First-principles data

HSE06 run on cubic CaSnZn in F-43m finished: calculated band gap = 0.00 eV
r²SCAN+SOC run on monoclinic As2Ga2InSb in Cm finished: cell volume per atom = 26.7 Å³/atom
HSE06 run on tetragonal Ba2LaN2Nd in P4mm (remark: doubtful: it includes the strain energy of another functional's geometry) finished: BaLaN–BaNdN mixing energy (P4/nmm endmembers as reference) = -12.94 meV/atom
PET-OMat-S (machine-learned potential) run on hexagonal AgAlTi6 in P-6m2 (remark: without LO-TO splitting) finished: highest Γ-point phonon frequency = 295 cm^-1
SevenNet-0 (machine-learned potential) run on GeSi6C in R3m, at 10 GPa finished: cell volume per atom = 16.6 Å³/atom
HSE06 run on tetragonal AgMg2Y3 in P4/mmm finished: cell volume per atom = 26.5 Å³/atom
RPA@r²SCAN run on rock salt BP finished: ΔE_f = 0.72 eV atom⁻¹; vs expt.: BP (cubic, F-43m): formation enthalpy = -115.5 kJ/mol (298 K)
r2SCAN run on rhombohedral As2Ba3H3SbZn3 in R3 finished: CBM effective mass = 0.19 m_e
HSE06 run on orthorhombic Al2As4BGa in Amm2 finished: calculated band gap = 1.11 eV
PET-OMat-S (machine-learned potential) run on orthorhombic AuIn4 in Ccce finished: modulus of rigidity (Hill average) = 6.34 GPa, VRH-averaged elastic modulus E = 18.12 GPa, maximum zone-centre phonon frequency ω_max of the modelled cell = 122.2 cm^-1, ν_VRH = 0.429, polycrystalline longitudinal elastic wave velocity v_l = 2.477 km/s, isotropic aggregate V_S = 0.870 km/s
LDA run on tetragonal AgF4Lu in P4/mmm (remark: doubtful) finished: hole effective mass m_h* harmonically averaged over directions = 6.659 m_e
r²SCAN+SOC run on rhombohedral Al5Mo in R-3c finished: near-Fermi-level density of states (DOS, window half-width ≈ 0.4 eV) = 0.258 states/eV per atom
r2SCAN run on P4SeTe5 in C2/m finished: cell volume per atom = 26.4 Å³/atom
PET-MAD-S 1.6 (machine-learned potential) run on rhombohedral CdSe in R3m, uniaxial [1-100] strain of -2% finished: cell volume per atom = 28.7 Å³/atom; vs expt.: unstrained CdSe (P63mc): volume = 28.05 Å³/atom (diffraction)
HSE06 run on NaAg4Cl5 in I4/mmm, +0.75% uniaxial strain along [001] finished: calculated minimum direct energy gap = 3.934 eV, strain energy per atom = 0.114 meV/atom, uniaxial stress (tension positive) = 0.222 GPa
SCAN run on TiSiC2 in P-4m2, +2.4% uniaxial strain along [100] finished: strain energy per atom = 6.028 meV/atom, uniaxial stress (tension positive) = 6.970 GPa
PET-OMat-S (machine-learned potential) run on rhombohedral Pb7S2Se2Te3 in R-3m finished: compression modulus = 44 GPa
LDA run on NiSnF6 in R-3, -3% uniaxial strain along [0001], other dimensions held finished: net magnetic moment μ = 0.25 μB per atom
HSE06+D3(BJ) run on rhombohedral MoS2, P = 2 GPa finished: calculated minimum direct energy gap = 2.430 eV
r2SCAN run on cubic BaF6Si in Fm-3m, +3% (001) biaxial strain finished: cell volume per atom = 20.7 Å³/atom; vs expt.: unstrained BaF6Si (R-3m): volume = 13.08 Å³/atom (diffraction)
PBEsol+SOC run on MoTeS4 in P2/m finished: near-Fermi-level density of states (DOS, window half-width ≈ 0.4 eV) = 0.427 states/eV per atom, maximum local spin moment = 1.728 Bohr magnetons, largest magnitude of the atomic orbital moment μ_L = 0.047 Bohr magnetons
PBEsol run on triclinic GeP4RuSn3 in P1 (remark: doubtful) finished: CBM effective mass = 0.21 m_e
PBEsol run on Al3GaC2O2 in Fmm2, +0.8% uniaxial strain along [010] (remark: without LO-TO splitting) finished: highest Γ-point phonon frequency = 802 cm^-1
OFR2 run on trigonal In7Sn2 in P-31m, +0.8% (11-20) biaxial strain (remark: doubtful) finished: near-Fermi-level density of states (DOS, window half-width ≈ 0.2 eV) = 0.449 states/eV per atom